With DFT (LDA), we obtain for tetragonal indium(II) sulfide [I4/mcm] (uniaxially strained by -0.75% along [110]) a cell length a of 7.557 angstrom, a unit-cell parameter c of 6.486 angstrom, a volumetric mass density of 5.268 g/cm^3, an average nearest-neighbor distance ⟨dNN⟩ of 2.661 angstrom, a d_min(S–first shell) of 2.475 angstrom and a maximum distance from S to its first-shell neighbors of 2.476 angstrom. As measured, unstrained InS (Pnnm) has a density of 5.18 g/cm³.
Calculations on Rh [Fm-3m] with DFT-PBEsol yield an average DOS within approximately ±0.2 eV of the Fermi level of 1.263 states/eV per atom, a mean Fermi velocity ⟨vF⟩ of 6.238 10⁵ m/s, a G_VRH of 175.4 GPa, a Young's modulus (Voigt–Reuss–Hill average) of 439.7 GPa, a c11 of 471.6 GPa and a c12 of 209.6 GPa. When it is measured, the shear modulus is 153 GPa, the Young's modulus is 386 GPa (293 K, 99% purity), the C11 is 413 GPa (single crystal) and the C12 is 194 GPa (fcc, 300 K).
Calculations on rhombohedral nickelous carbonate [R3̄c] with DFT-PBEsol yield a theoretical Eg of 1.45 eV.
Calculations on double perovskite MoCoBa₂O₆ with DFT-r2SCAN yield a V/N of 13.1 Å³ per atom. Experimentally, it has a volume of 13.22 Å³/atom (diffraction).